Computed values

Formula, Space group, Case, Functional, Remark, Result, observed
Ni3In2Sb2, C2/m, "(001) slab, 9.9-Å-thick slab", DFT (LDA), -, electron work function 4.1 eV, -
Na2TaNbO6, R3, -, DFT-PBE, -, electron effective mass 0.61 m0, -
In2Al2P3As, Amm2, -, DFT-PBE, -, unit-cell parameter a 4.089 Å; b lattice parameter 8.151 Å; c-axis lattice parameter 11.58 Å; ρ 3.885 g/cm^3; ⟨dNN⟩ 2.456 Å; average distance from In to its 4 nearest neighbors 2.581 Å, -
In2GeSiO7, Cm, -, DFT-PBEsol, -, electron effective mass 0.30 m0, -
β-GaAlO3, C2/m, "(100) surface, 17.7 Å film", WC, -, electron affinity χ 4.2 eV, -
WMo2, I4/mmm, "(001) slab, 18.8-Å-thick slab", DFT (LDA), -, density of states within about 0.2 eV of the Fermi energy 0.799 states/eV per atom, -
SrCaPCl, P4/mmm, -, DFT-PBEsol, -, softest optical mode frequency at q = 0 (negative if unstable) 91.03 cm⁻¹, -
Cu2WP2Cl2, Fmm2, "sheet, 4 layers", PBE0, "doubtful: the step to a band edge, which was taken from another method's bands, may not hold here", electron work function 3.4 eV, -
Ta2NbSi6, C222, "(001) surface, 6.6 Å film", DFT (r2SCAN), doubtful: it includes the strain energy of another functional's geometry, surface energy per unit area 2.5 J m-2, -
Ti3N2, R-3c, "(0001) slab, 7.2-Å-thick slab", WC, -, density of states within about 0.2 eV of the Fermi energy 0.926 states/eV per atom, -
CuCrBr4, P2/m, "Se_Br (next to 1 Cr and 2 Cu), 1-in-16 replacement", DFT (r2SCAN), -, density of states within about 0.4 eV of the Fermi energy 0.450 states/eV per atom; electron spin polarization in an energy window around EF 84.78 %; total spin moment per cell 11 μB; highest spin magnetic moment among all atomic sites 3.071 μB, -
In3Ga2AlP6, Cm, "Pb_Ga (site 2 of 2), 1-in-6 replacement", DFT (r2SCAN), doubtful, total spin moment per cell 0.498 μB; highest spin magnetic moment among all atomic sites 0.058 μB, -
Mo2S3Se, Pmm2, "Te_Se, 1-in-4 replacement", r²SCAN+rVV10, -, theoretical width of the largest electronic gap close to EF 0.798 eV; theoretical HOMO-LUMO gap 0.798 eV, "Mo2S3Se (alloy, P63/mmc): optical gap = 1.79 eV (1 layer, photoluminescence)"
2H-copper aluminum oxide, -, -, DFT-PBE, -, average volume per atom 10 Å³/atom, volume = 9.99 Å³/atom (diffraction)
Li8Pt8ZnGa15, F-43m, -, DFT-PBEsol, -, unit-cell parameter a 12.19 Å, -
TaW2, Fmmm, "(001) slab, 13.5-Å-thick slab", DFT-PBE, doubtful: it includes the strain energy of another functional's geometry, surface energy per unit area 3.3 J m-2, -